Zr2GeSiO8 (Cmm2)
functional: PET-MAD-S 1.6 (machine-learned potential)
volume: 10.6 Å^3/atom

Sn3As4 (No. 227)
functional: LAK
remark: doubtful
electronic density of states near the Fermi level (within about 0.4 eV): 0.383 states/eV per atom

Al3GaAs4 (No. 215), biaxially strained by +4.5% in the (111) plane
functional: LDA (VWN)
remark: doubtful: it includes the strain energy of another functional's geometry
E(ε) − E(0): 80.63 meV atom⁻¹

Co2PSb (No. 187)
functional: GGA-PBEsol
length of lattice vector a: 3.557 angstrom
c: 5.077 angstrom
density: 8.079 g/cm^3
mean nearest-neighbour distance: 2.356 angstrom

alpha-Fe, -1.2% strain applied along the [001] axis
functional: EAM (force field)
E(ε) − E(0): 0.689 meV atom⁻¹
longitudinal stress in uniaxial tension (+) or compression (−): -1.545 GPa

TiO2 (No. 154)
functional: PET-OMat-S+D3(BJ) (machine-learned potential)
volume: 19.9 Å^3/atom
measured: TiO2 (P42/mnm): volume 10.39 Å³/atom (300 K, diffraction)

BiSbSe2Te, sheet
functional: GGA-PBEsol
ionization potential (IP): 5.60 eV

GeSi2 (No. 44)
functional: r²SCAN
volume: 20.9 Å^3/atom

Mg2GeSiO6 (No. 9), +1.2% strain applied along the [010] axis
functional: TPSS
hole effective mass (harmonic mean over directions): 3.876 mₑ

Ba2MnMoO6 (No. 225), biaxially strained by +3% in the (001) plane
functional: HSE
largest on-site spin moment: 4.469 μB
measured: unstrained Ba2MnMoO6 (cubic rock-salt-ordered double perovskite, Fm-3m): ordered moment 4.04 μB (powder, for Mn, neutron diffraction)

ReMoO6 (No. 65), biaxially strained by -1.5% in the (100) plane
functional: PET-MAD-S 1.6 (machine-learned potential)
volume: 14.3 Å^3/atom

WC-type NbN, 12 GPa
functional: GGA-PBEsol
lowest optical phonon frequency at Γ (imaginary shown as negative): 555.9 cm⁻¹

IrCo2 (I4/mcm)
functional: MACE-MPA-0 (machine-learned potential)
volume: 13.5 Å^3/atom

TaNbCo4 (No. 187), biaxially strained by +2% in the (0001) plane
functional: GGA-PBEsol
length of lattice vector a: 4.791 angstrom
c: 7.536 angstrom
density: 11.30 g/cm^3
mean nearest-neighbour distance: 2.475 angstrom
shortest Ta–neighbor distance in the first coordination shell: 2.721 angstrom
longest Ta bond length in the first coordination shell: 2.926 angstrom

Zn2Cd4Se3Te3 (No. 156)
functional: PET-OMAD-S (machine-learned potential)
elastic modulus C44: 14.03 GPa
isotropic Poisson ratio (VRH): 0.345
aggregate compressional wave velocity VP: 3.464 km/s
aggregate shear-wave velocity VS: 1.686 km/s
Debye temperature derived from elastic moduli: 183.4 K

CoFe (Cmmm), -1% biaxial strain in the (001) plane
functional: GGA-PBEsol
magnetic moment: 2.16 Bohr magnetons per atom
measured: unstrained CoFe (CuZn type, Pm-3m): saturation moment per atom 2.35 μB (0 K, ordered state)

VZr2TaSi4 (No. 47)
functional: GGA-PBEsol
ΔHf: -0.44 eV atom⁻¹

TaW2ReS8 (No. 25)
functional: PBE+D3(BJ)
volume: 17.3 Å^3/atom

WTiSi2 (Pmc21), -1.5% uniaxial strain along [010]
functional: PET-OMat-S (machine-learned potential)
E(ε) − E(0): 3.813 meV atom⁻¹
longitudinal stress in uniaxial tension (+) or compression (−): -5.570 GPa

hexagonal HfRuP
functional: r²SCAN
electronic density of states near the Fermi level (within about 0.2 eV): 0.559 states/eV per atom

K5AgSe3 (No. 189)
functional: PET-MAD-S 1.6 (machine-learned potential)
volume: 36.3 Å^3/atom

trigonal BaSi2 (No. 164), -4.5% biaxial strain parallel to (0001), zero out-of-plane strain
functional: GGA-PBE
mean nearest-neighbour distance: 2.642 angstrom
shortest Si–neighbor distance in the first coordination shell: 2.347 angstrom
longest Si bond length in the first coordination shell: 2.347 angstrom

CdZn3Te4 (No. 215)
functional: HSE06@PBE
theoretical energy gap: 1.91 eV

YPb2TaO6 (No. 38), +4.5% strain applied along the [010] axis
functional: PBE0
theoretical minimum direct band gap: 4.671 eV